DFT results

[r2SCAN+rVV10] Pt3Te26 (space group C2/m): volume = 32 Å³ per atom
[r2SCAN+U] Cu2SiO4 (space group P42/mcm): volume = 11 Å³ per atom
[r2SCAN+D4] GeAs2Te4 (space group R-3m): volume = 28 Å³ per atom
[DFT (r2SCAN)] Mg13GeO12 (space group P4/nmm): volume = 10 Å³ per atom
[DFT (r2SCAN)] KBi2 (space group Fd-3m): volume = 36 Å³ per atom
[r2SCAN+U] MnV5O12 (space group P2/c): volume = 10 Å³ per atom
[DFT (r2SCAN)] Nb8Mo6O7 (space group P4/mmm): volume = 14 Å³ per atom
[hybrid DFT (HSE06)] B2OS2 (space group P-3m1): volume = 14 Å³ per atom
[DFT (r2SCAN)] Sr4RuO6 (space group R-3c): volume = 15 Å³ per atom
[hybrid DFT (HSE06)] Cs2LiBiO3 (space group P213): volume = 26 Å³ per atom
[DFT (r2SCAN)] Ni2FeO4 (space group Cmmm): volume = 10 Å³ per atom
[r2SCAN+rVV10] SrSnSe2 (space group C2/c): volume = 30 Å³ per atom
[DFT (r2SCAN)] zincblende MgTe: volume = 34 Å³ per atom [experiment: MgTe (P63mc): volume = 32.42 Å³/atom (diffraction)]
[DFT (r2SCAN)] Ni3Ga2SbO8 (space group R-3m): volume = 11 Å³ per atom
[DFT (r2SCAN)] BaPbTi2O6 (space group P3m1): volume = 13 Å³ per atom
[DFT (r2SCAN)] InMo3Te3 (space group P63/m): volume = 26 Å³ per atom
[r2SCAN+rVV10] MgAl(BO3)(CO3) (space group R3): volume = 9 Å³ per atom
[DFT (r2SCAN)] CaBe3O4 (space group P-62c): volume = 10 Å³ per atom
[DFT (r2SCAN)] HfTiV4 (space group R3m): volume = 16 Å³ per atom
[r2SCAN+D4] La2HPO2 (space group Imm2): volume = 17 Å³ per atom
[r2SCAN+rVV10] Ag2CuVO4 (space group P1): volume = 13 Å³ per atom
[DFT (r2SCAN)] LiHf3N4 (space group I4/mmm): volume = 11 Å³ per atom
[DFT (r2SCAN)] Y3Mg (space group R-3m): volume = 32 Å³ per atom
[DFT (r2SCAN)] TbReCo (space group Cmcm): volume = 17 Å³ per atom